Computed values

With DFT (r2SCAN), we obtain for CsLaCdTe3 [Cmcm] a volume of 41.0 Å³/atom. As measured, CsLaCdTe3 (Cmcm) has a volume of 39.28 Å³/atom (293 K, diffraction). With DFT-PBEsol, we obtain for WMoRhRu [Pmmm] a volume of 14.4 Å³/atom.